In the lab, unstrained Li2O (Fm-3m) shows an optical gap of 6.6 eV (optical absorption). Within mBJ, anticotunnite Li2O (-0.75% uniaxial strain along [001]) is found to have a calculated E_gap of 8.14 eV.
YNi2B2 (#70) was studied in HISS+SOC, where its calculated E_gap equals 0.00 eV.
Within vdW-DF, Mg5TeSe4 (#71) (+2% biaxial strain in the (100) plane) is found to have a calculated E_gap of 0.89 eV.
Within DFT-r2SCAN, CaNi2AlIn (#119) is found to have a calculated E_gap of 0.00 eV.
MoCl6 (#162) (at 1 GPa) was studied in PBEsol+DMFT, where its calculated E_gap equals 1.01 eV.
WAu5 (P-62m) was studied in SG4, where its calculated E_gap equals 0.00 eV.
Within DFT-r2SCAN, Mg2Zn2S3Se (R-3m) is found to have a calculated E_gap of 0.57 eV.
Li4HfS4 (I-42m) was studied in DFT (LDA), where its calculated E_gap equals 2.91 eV.
HfTeSe4 (#10) was studied in r²SCAN+rVV10, where its calculated E_gap equals 0.95 eV.
In experiments on LiLuF4 (I41/a), the band gap is 10.4 eV (scheelite, single crystal). Within AM05, scheelite-type LiLuF4 (started as I41/a) is found to have a calculated E_gap of 7.56 eV.
LuWN3 (#161) was studied in DFT-HSE06, where its calculated E_gap equals 2.58 eV.
Al3Ga3S6TeSe2 (#8) (+1% biaxial strain in the (001) plane) was studied in BLYP+D3(BJ), where its calculated E_gap equals 0.70 eV.
MgPbSnTe3 (P3m1) (+1.5% uniaxial strain along [0001]) was studied in r²SCANh, where its calculated E_gap equals 0.48 eV.
CsSbN2 (#227) was studied in evGW0@r²SCAN, where its calculated E_gap equals 1.69 eV.
ZrCo2Al (#123) (P4/mmm order with 67% unlike pairs) was studied in DFT-PBEsol, where its calculated E_gap equals 0.00 eV.
SrAg6Sn2 (#123) was studied in DFT-HSE06, where its calculated E_gap equals 0.00 eV.
Within DFT-HSE06, MnCo2In (Fm-3m) (on the lattice of MnCo2Al) is found to have a calculated E_gap of 0.00 eV.
Hf3Zr2C4N (R3m) (on the lattice of Hf3V2C4N) was studied in DFT-HSE06, where its calculated E_gap equals 0.00 eV.
C10H10Cl2ZnN6O2 (#2) was studied in M11, where its calculated E_gap equals 8.75 eV.
As measured, BaTiO3 (P4mm) has a band gap of 3.22 eV (perovskite). Within DFT-HSE06, tetragonal perovskite BaTiO3 is found to have a calculated E_gap of 3.35 eV.
Within r²SCAN+D3(BJ), Cu2VSeO3 (#8) (remark: doubtful: the gap is so narrow that the bands may be crossed or inverted) is found to have a calculated E_gap of 0.13 eV.
Within PBEsol+DMFT, TiBi2ScO6 (#146) (on the lattice of TiBi2FeO6) is found to have a calculated E_gap of 0.00 eV.
Ag2CdSiTe4 (#40) was studied in DFT-PBEsol (remark: doubtful: it relaxed to a cell whose proportions differ from the given one's by over 8%), where its calculated E_gap equals 0.00 eV.
spinel MgNi2O4 was studied in DFT-r2SCAN, where its calculated E_gap equals 0.00 eV.